First-principles data

cubic Li2LuIn (No. 225); PBEsol+D3(BJ); calculated band gap Eg: 0.00 eV
RhNiCu (I4mm); PBE; DOS within ~0.2 eV of EF: 1.276 states/eV per atom; average Fermi velocity: 2.724 10⁵ m/s; spin polarization P close to the Fermi level: -39.50 %; maximum atom-resolved spin moment: 0.664 μ_B
HfTi2N3 (C2/m), +1.5% biaxial strain in the (001) plane; PET-OMat-S (machine-learned potential); atomic volume: 10.6 Å3/atom
hexagonal Pd6AlBBi (No. 174); r2SCAN; cell length a: 7.065 Å; unit-cell edge length c: 3.131 Å; density: 10.86 g/cm³; mean distance to the closest neighbouring atom: 2.416 Å; d_min(Pd–first shell): 2.240 Å; d_max from Pd to its first coordination shell: 2.496 Å
tetragonal CaSrZr2O6 (No. 123); MACE-MPA-0 (machine-learned potential); wavenumber of the lowest-lying optical phonon at the Brillouin zone centre (negative if imaginary): -144.2 1/cm
tetragonal GeO2 (No. 141); LDA; calculated smallest direct gap: 3.253 eV [measured: GeO2 (rutile, P42/mnm): band gap = 4.6 eV]
cubic perovskite SrCoO3 (Pm-3m), +0.5% biaxial strain in the (001) plane; PBEsol; DOS within ~0.2 eV of EF: 0.669 states/eV per atom; spin polarization P close to the Fermi level: -74.61 %; maximum atom-resolved spin moment: 1.776 μ_B; strain energy: 0.354 meV per atom; mean in-plane stress (negative in compression): 1.236 GPa [measured: SrCoO3 (cubic perovskite, Pm-3m): ordered moment = 2.5 μB (single crystal, for Co, high-pressure synthesis)]
hexagonal WMoS2Te2 (No. 187), (0001) plane strained biaxially by +1.6%; r2SCAN+rVV10; calculated band gap Eg: 0.00 eV
orthorhombic TiVO4 (No. 44); rVV10+U; maximum atom-resolved spin moment: 0.814 μ_B
orthorhombic InGaSTe (No. 69), at 1 gigapascals; r2SCAN; d_max from Ga to its first coordination shell: 3.944 Å; change in cell volume: -3.564 %
MgAl2O4 spinel, (001) plane strained biaxially by -1.5%; PBEsol; wavenumber of the lowest-lying optical phonon at the Brillouin zone centre (negative if imaginary): 250.3 1/cm; orientationally averaged electronic relative permittivity εr,∞: 3.074; direction-averaged n(0): 1.753; signed birefringence (nε − nω): 0.006 [measured: unstrained MgAl2O4 (Fd-3m): electronic permittivity = 2.77 (300 K, infrared reflectance); unstrained MgAl2O4 (spinel, Fd-3m): refractive index = 1.719 (at 589 nm, artificial)]
tetragonal Mn2Al2PbSi (No. 99), ↑↓↑↓ spin stacking of (001) planes; LDA; cell length a: 3.966 Å; unit-cell edge length c: 5.868 Å; density: 7.181 g/cm³; mean distance to the closest neighbouring atom: 2.495 Å
monoclinic Ni4SiGe3 (No. 6), (100) in-plane biaxial strain of -2.4%, no out-of-plane cell relaxation; PBEsol; DOS within ~0.2 eV of EF: 0.273 states/eV per atom; strain energy: 17.39 meV per atom; mean in-plane stress (negative in compression): -9.134 GPa
half-Heusler YNiSb; r2SCAN; atomic volume: 21.2 Å3/atom [measured: volume = 20.96 Å³/atom (diffraction)]
Mg3ZnO4 (P-43m), -1% biaxial strain in the (001) plane; PBE+D3(BJ); strain energy: 1.219 meV per atom; mean in-plane stress (negative in compression): -1.003 GPa
rhombohedral Ga5PAs4 (No. 160), (0001) plane strained biaxially by +1.5%; r2SCAN; effective mass of electrons: 0.07 m0